First-principles data

At the hybrid DFT (HSE06) level, Ge₆HfSe₈ (R3̄) shows a computed smallest direct gap of 1.806 eV.
According to hybrid DFT (HSE06), SnRb₂SeTe (P2₁/m) has a computed smallest direct gap of 1.591 eV and a median energy of the optical transitions of 3.994 eV.
At the GW (G0W0@HSE06) level, InBN₂ (R3m) shows a computed smallest direct gap of 2.310 eV.
At the HSE06+D3 level, C₂N₂S₃ (Pnma) (at 2 GPa) shows a computed smallest direct gap of 3.811 eV.
According to DFT (r2SCAN), GaKGeO₄ (I4̄) has a computed smallest direct gap of 2.704 eV.
At the hybrid DFT (HSE06) level, Hg₄SSe₂Te (P4̄m2) (on the lattice of Cd4SSe2Te) (remark: doubtful: the k-mesh, or the interpolation on it, may be too coarse) shows a computed smallest direct gap of 0.159 eV.
At the LDA+U level, SnTiPb₂O₆ (Pmm2) shows a computed smallest direct gap of 2.323 eV.
At the r2SCANh level, N (elemental nitrogen) (Immm) (at 4.5 GPa) shows a computed smallest direct gap of 8.641 eV and a median energy of the optical transitions of 12.51 eV. Measurements on N2 (Pa-3) find an optical gap of 8.5 eV (film, 6 K, VUV absorption).
At the DFT (LDA) level, InAlZnS₂Te₂ (C2) shows a computed smallest direct gap of 0.817 eV.
At the rVV10 level, C₂H₈ClN₅O (P1̄) (at 2 GPa) shows a computed smallest direct gap of 4.235 eV.
At the hybrid DFT (HSE06) level, NiAs-type barium monoxide (P6₃/mmc) (at 8 GPa) shows a computed smallest direct gap of 3.801 eV. When BaO (NaCl type, Fm-3m) at ambient pressure is measured, the smallest direct gap is 3.98 eV (single crystal, 2 K, direct gap at X point).
According to DFT-PBEsol, TlKO (C2/m) has a computed smallest direct gap of 1.702 eV.
According to vdW-DF-cx, SnSiO₄ (P312) (-3% biaxial strain in the (0001) plane) has a computed smallest direct gap of 2.102 eV.
According to MS2, AgLiSc₂Se₄ (Ima2) has a computed smallest direct gap of 0.943 eV.
According to SCAN, SnPb₃Se₄ (Cmmm) (remark: doubtful: the gap is so narrow that the bands may be crossed or inverted) has a computed smallest direct gap of 0.072 eV.
At the HSE06+D3 level, CClN (Pmmn) (at 3 GPa) shows a computed smallest direct gap of 7.270 eV.